Calculated properties

Mg5Ga6O14 (C2/m) / DFT (r2SCAN) / volume 10.1 Å³ per atom
Ga₄HfSe₆ (R-3m, no. 166) / r2SCAN+D4 / volume 25.1 Å³ per atom
MgMn₄S₅ (R-3m, no. 166) / DFT (r2SCAN) / volume 17.4 Å³ per atom
KNaTaWO6 (R3m) / DFT (r2SCAN) / volume 12.2 Å³ per atom
BaPd₂Ge₂ (I4/mmm, no. 139) / DFT (PBEsol) / volume 21.2 Å³ per atom
TiVTc₂ (P4/mmm, no. 123) / DFT (r2SCAN) / volume 14.2 Å³ per atom
Sc2HfO5 (C2/c) / DFT (r2SCAN) / volume 12.3 Å³ per atom
Al₂SbAs (I-42d, no. 122) / r2SCAN+rVV10 / volume 25.8 Å³ per atom
ReGa2Ge (P42/mnm) / DFT (r2SCAN) / volume 18.3 Å³ per atom
Mo2Si2O7 (C2/m) / r2SCANh / volume 11.6 Å³ per atom
Mg₂MnAu₃Sb₃ (P2₁/c, no. 14) / DFT (r2SCAN) / volume 22.0 Å³ per atom
In5SnO6(OH)6 (P1) / DFT (r2SCAN) / volume 10.2 Å³ per atom
Ti₃CdN (Pm-3m, no. 221), NSP calculation / DFT (r2SCAN) / volume 14.5 Å³ per atom
Mg₂VO₄ (I4₁/amd, no. 141) / r2SCAN+U / volume 10.3 Å³ per atom
Zn₄As₂Br₃ (Pa-3, no. 205) / DFT (r2SCAN) / volume 23.8 Å³ per atom
BaSe2 (Cmce) / HSE06+D3 / volume 32.6 Å³ per atom [experiment: BaSe2 (C2/c): volume 33.10 Å³/atom (diffraction)]
Pt2IrTeSe5 (Pnma) / DFT (r2SCAN) / volume 23.6 Å³ per atom
ZnIn₂SiAs₄ (I-4, no. 82) / hybrid DFT (HSE06) / volume 24.8 Å³ per atom
TlPbIn₆O₁₂ (R-3, no. 148) / DFT (r2SCAN) / volume 13.8 Å³ per atom
Rb4TlZr7Ti4Nb7O42 (P1) / hybrid DFT (HSE06) / volume 16.6 Å³ per atom
HfZrCl₈ (P2, no. 3) / r2SCAN+rVV10 / volume 27.0 Å³ per atom
Ca₃B₇C₁₃ (Pmm2, no. 25) / DFT (PBEsol) / volume 11.4 Å³ per atom
Fe₇Co (Im-3m, no. 229) / DFT (r2SCAN) / volume 11.5 Å³ per atom
IrSiP (Pmn2₁, no. 31) / DFT (r2SCAN) / volume 15.2 Å³ per atom
delafossite YCuO₂ (R-3m, no. 166) / DFT (r2SCAN) / volume 15.3 Å³ per atom
CaMgMn₂O₄ (Pmn2₁, no. 31) / HSEsol / volume 13.4 Å³ per atom
K7CaSc(CN2)6 (R3m) / DFT (r2SCAN) / volume 16.2 Å³ per atom
BN (F-43m) / hybrid DFT (HSE06) / volume 5.8 Å³ per atom [experiment: volume 5.91 Å³/atom (diffraction)]
LaCoTeO₆ (P6₃22, no. 182) / DFT (r2SCAN) / volume 12.9 Å³ per atom
Na₂Zn₁₇ (R-3m, no. 166) / DFT (r2SCAN) / volume 15.7 Å³ per atom
α-cristobalite SiO2 (P41212) / DFT (r2SCAN) / volume 14.3 Å³ per atom [experiment: volume 14.27 Å³/atom (diffraction)]
WRe2N (P-6m2) / DFT (PBEsol) / volume 12.4 Å³ per atom